DFT results

* Mg4SSe2Te (space group Pmm2): HSE06 volume 27.1 Å³/atom
* In$_7$Pb$_2$ (space group P$\bar{3}$1m): HSE06 volume 27.8 Å³/atom
* SrSn$_2$ (space group Pnma): PBEsol volume 30.8 Å³/atom
* FrRbAg$_2$Te$_2$ (space group P$\bar{3}$m1): HSE06 volume 37.3 Å³/atom
* SrLa$_3$Zn$_2$ (space group P4/mmm): PBEsol volume 30.9 Å³/atom
* MgGdCu$_2$ (space group Fm$\bar{3}$m): SevenNet-l3i5 (machine-learned potential) volume 18.6 Å³/atom
* Na$_2$AlGaS$_4$ (space group I$\bar{4}$): r2SCAN volume 22.6 Å³/atom
* ScGaAl$_2$N$_4$ (space group P3m1), under an applied pressure of 6 GPa: PET-OMat-S (machine-learned potential) volume 11.5 Å³/atom
* Te$_2$Se (space group R3m), biaxially strained by +2.4% in the (0001) plane: r2SCAN+D3(BJ) volume 31.6 Å³/atom
* Sr$_4$Ag$_2$N (space group I4/mmm): PBEsol volume 29.7 Å³/atom
* Pb$_4$SnSe$_2$Te$_3$ (space group R3m), biaxially strained by -1.5% in the (0001) plane: MACE-MPA-0 (machine-learned potential) volume 32.3 Å³/atom
* HgCu$_4$ (space group I4/m), +2% strain applied along the [110] axis: PBEsol volume 13.1 Å³/atom
* cubic perovskite BaNbO$_3$ (space group Pm$\bar{3}$m): r2SCAN volume 13.8 Å³/atom; vs measured: volume = 13.18 Å³/atom (diffraction)
* Ni$_3$AgAu$_2$In$_6$ (space group R$\bar{3}$), biaxially strained by +1.5% in the (0001) plane: r2SCAN+SOC volume 20.0 Å³/atom
* As$_2$S$_2$Se (space group R$\bar{3}$m): LDA volume 19.9 Å³/atom
* SiGe7 (space group P-4m2), -1% uniaxial strain along [110]: GFN1-xTB (tight binding) volume 24.0 Å³/atom
* BaSr$_3$Ni$_4$Si$_4$ (space group I4mm), biaxially strained by +1.5% in the (100) plane: PBEsol volume 23.8 Å³/atom
* NaAuH$_2$ (space group R$\bar{3}$m): PBEsol+D3 volume 13.4 Å³/atom
* MgHgTe2 (space group P-4m2): r2SCAN volume 34.6 Å³/atom
* Ti$_8$Fe$_2$ZnCd (space group I4/mmm), +0.75% strain applied along the [001] axis: PBEsol volume 15.2 Å³/atom
* V$_2$Cu (space group Fmmm): PET-MAD-S 1.6 (machine-learned potential) volume 12.6 Å³/atom
* TaIrCo$_4$ (space group F$\bar{4}$3m): PBEsol volume 11.9 Å³/atom
* GaSCl (space group R3m): r2SCAN+D3(BJ) volume 23.2 Å³/atom
* Zn$_4$S$_2$SeTe (space group P4mm): PET-MAD-S 1.6 (machine-learned potential) volume 19.9 Å³/atom